DFT results

- trigonal TiMoSeTe$_{3}$ (space group P3m1), P$_\text{Se}$, 1/4 substitution: PET-MAD-S 1.6 (machine-learned potential) (remark: doubtful: it includes the strain energy of another functional's geometry) substitution energy 0.88 eV
- orthorhombic HfW$_{2}$TiO$_{8}$ (space group Cmmm), (010) facet, 6.9-Å-thick slab: PBEsol work function Φ 5.10 eV
- monoclinic Ba$_{2}$N$_{2}$C$_{2}$S$_{2}$ICl (space group Pm): PBEsol average volume per atom 24.7 Å³ per atom
- tetragonal ordered Zr$_{0.25}$Ti$_{0.75}$N (space group P4/mmm), (110) facet, 10.8-Å-thick slab: PBEsol theoretical band gap 0.00 eV
- β-InSe, Pb$_\text{In}$, Pb doping level: 6.25%: PBE+D3(BJ) (remark: doubtful: the moment doesn't fit the electron count, so bands are partly filled on this k-mesh) total magnetic moment per cell 0.751 Bohr magnetons, largest on-site spin moment 0.073 Bohr magnetons
- ε-Ag$_{3}$Sn (space group Pmmn), (100) facet, 4.9-Å-thick slab: PBE E$_{surf}$ 0.60 J m⁻²
- RuB$_{2}$, (100) film, film thickness ~7 Å: r2SCAN+rVV10 near-Fermi-level density of states (DOS, window half-width ≈ 0.2 eV) 0.271 states/eV per atom
- TiPtSe$_{3}$Te, P$_\text{Te}$ in a sheet, 1/6 substitution: PBE (remark: doubtful) work function Φ 4.59 eV
- orthorhombic MoCo$_{2}$B$_{4}$ (space group Immm), (100) facet, 4.5-Å-thick slab: PBE average nearest-neighbour interatomic distance 1.912 Å, slab thickness between the outermost nuclei 3.040 Å, separation of the closest pair of atoms 1.734 Å
- wurtzite ZnO (space group P6$_{3}$mc), (11-20) facet, 8.2-Å-thick slab: MACE-MPA-0+D3(BJ) (machine-learned potential) E$_{surf}$ 1.26 J m⁻²
- epsilon-FeSi-type NiSi, (001) facet, 9.0-Å-thick slab: PBEsol work function Φ 4.90 eV [measured: NiSi (Pnma): work function 4.7 eV]
- Ti4AlSi3 (space group I4/mmm), Ta substituting for Ti, 25% Ta: PW91 near-Fermi-level density of states (DOS, window half-width ≈ 0.4 eV) 0.569 states/eV per atom
- Ti4Nb3Al9 (space group P4/mmm), V substituting for Ti (site 3 of 3), 1 in 8: PBEsol near-Fermi-level density of states (DOS, window half-width ≈ 0.4 eV) 0.659 states/eV per atom
- cotunnite-type BaCl$_{2}$: r2SCAN+rVV10 average volume per atom 28.9 Å³ per atom [measured: volume 29.24 Å³/atom (diffraction)]
- monoclinic ZnCd$_{2}$Hg$_{3}$S$_{3}$Te$_{3}$ (space group Cm): PBEsol+D3 theoretical band gap 0.00 eV
- trigonal NbWSe$_{3}$Te (space group P3m1): optB88-vdW (remark: doubtful: the average over energy may be far from the value at the Fermi level itself, and can even change the other way) near-Fermi-level density of states (DOS, window half-width ≈ 0.4 eV) 0.472 states/eV per atom
- chalcopyrite AgGaSe$_{2}$, (110) facet, 4.3-Å-thick slab: PBE E$_{surf}$ 0.21 J m⁻²
- CsCl-type SiRu, Hf$_\text{Si}$, 1/16 substitution: PBE unit-cell parameter a 2.957 Å, average distance from the dopant site to its 8 nearest neighbors 2.641 Å, relative change in mean atomic volume 2.016 %
- rhombohedral Si$_{2}$Ge$_{3}$C$_{3}$ (space group R3m): SCAN average volume per atom 13.8 Å³ per atom
- SnGeSi14 (space group Cm), neutral Si vacancy (site 5 of 10), 32-atom cell: PBEsol0 (remark: doubtful: the step to a band edge, which was taken from another method's bands, may not hold here) theoretical gap between the highest occupied and lowest unoccupied levels 0.000 eV
- orthorhombic ordered PtGe$_{0.5}$Si$_{0.5}$ (space group Pmc2$_{1}$), Ga$_\text{Ge}$, 1/8 substitution: r2SCAN+SOC near-Fermi-level density of states (DOS, window half-width ≈ 0.4 eV) 0.232 states/eV per atom
- GeSiO4 (space group C2221), (110) surface, 10.0 Å film: vdW-DF-cx ionisation energy 8.02 eV
- monoclinic ordered Al$_{0.75}$In$_{0.25}$N (space group Cm), (010) facet, 4.8-Å-thick slab: vdW-DF-cx ionisation energy 5.19 eV
- cubic Mn$_{6}$AlGaC$_{2}$ (space group Fm-3m): AM05 (remark: doubtful: it includes the strain energy of another functional's geometry) energy relative to the composition-weighted average of Mn$_{3}$AlC and Mn$_{3}$GaC in their Pm-3m forms 0.094 meV/atom
- rhombohedral ScInGaAlO$_{6}$ (space group R3): SevenNet-l3i5 (machine-learned potential) B$_{0}$ 184 GPa
- ZnSiO3 (space group C2/m): PBEsol unit-cell parameter a 16.28 Å, b-axis lattice constant 2.872 Å, lattice parameter c 5.396 Å
- monoclinic BiSb$_{3}$Se$_{3}$Te$_{3}$ (space group Cm), As$_\text{Se}$ (next to 3 Sb), 1/9 substitution: r2SCAN+rVV10 (remark: doubtful: it includes the strain energy of another functional's geometry) substitution energy 0.97 eV
- trigonal Ge$_{2}$Sn (space group P-3m1), (11-20) facet, slab thickness 8.4 Å, H-passivated: PBEsol ionisation energy 4.49 eV
- tetragonal LaFeSi (space group P4/nmm), (100) facet, 6.1-Å-thick slab: r2SCAN (remark: doubtful) work function Φ 2.69 eV [measured: LaFeSi (P4/nmm): work function 3.2 eV (powder)]
- rhombohedral ordered In$_{0.8}$Ga$_{0.2}$As (space group R3m): MACE-MPA-0+D3(BJ) (machine-learned potential) heat of formation -0.19 eV per atom
- monoclinic GaAl$_{5}$Sb$_{6}$ (space group Pm), Ga$_\text{Al}$ (q = 0) (site 3 of 5), supercell of 24 atoms: HSE06@PBE theoretical width of the largest electronic gap close to E$_{F}$ 1.255 eV, theoretical gap between the highest occupied and lowest unoccupied levels 1.255 eV
- AlN (space group F-43m): PBE average volume per atom 10.6 Å³ per atom [measured: AlN (P63mc): volume 10.43 Å³/atom (diffraction)]